Computed values

HSE06 gives Al1 Ga1 S1 Se2 [#9] (-3% biaxial strain parallel to (001)) an average volume per atom of 23.2 Å3/atom. PBEsol gives Nb1 Sc2 Zn1 [#123] (-1.2% biaxial strain parallel to (100)) an average volume per atom of 18.6 Å3/atom. PBEsol gives beta-BeO (-1% biaxial strain parallel to (110)) an average volume per atom of 7.0 Å3/atom. As measured, unstrained BeO (P42/mnm) has a volume of 6.97 Å³/atom (diffraction). r2SCAN predicts that Pt4 Si3 Sn1 Ti4 [#215] has an average volume per atom of 17.6 Å3/atom. PBEsol+D3 gives Bi2 Cs2 Sr1 Zn1 [#115] an average volume per atom of 39.5 Å3/atom. r²SCAN+SOC gives ordered PtSi0.75Ge0.25 [#6] an average volume per atom of 15.4 Å3/atom. PBEsol predicts that Ba1 Se1 Sr1 Te1 [#160] has an average volume per atom of 35.6 Å3/atom. SevenNet-l3i5 (machine-learned potential) predicts that Mg2 O4 Si1 [#164] (uniaxial strain ∥ [1-100]: -2.4%) has an average volume per atom of 10.7 Å3/atom. Experimentally, unstrained Mg2 O4 Si1 (Pnma) has a volume of 10.34 Å³/atom (diffraction). PET-MAD-S 1.6 (machine-learned potential) gives Ge4 Si2 Ti3 [#21] an average volume per atom of 15.1 Å3/atom. r2SCAN predicts that Ag1 Ba1 Sn3 [#107] has an average volume per atom of 29.0 Å3/atom. PET-OMat-S (machine-learned potential) gives Ag4 Cs1 K1 Rb2 Se4 [#12] an average volume per atom of 31.2 Å3/atom. PBEsol gives Al2 As3 B2 P1 [#8] an average volume per atom of 17.3 Å3/atom.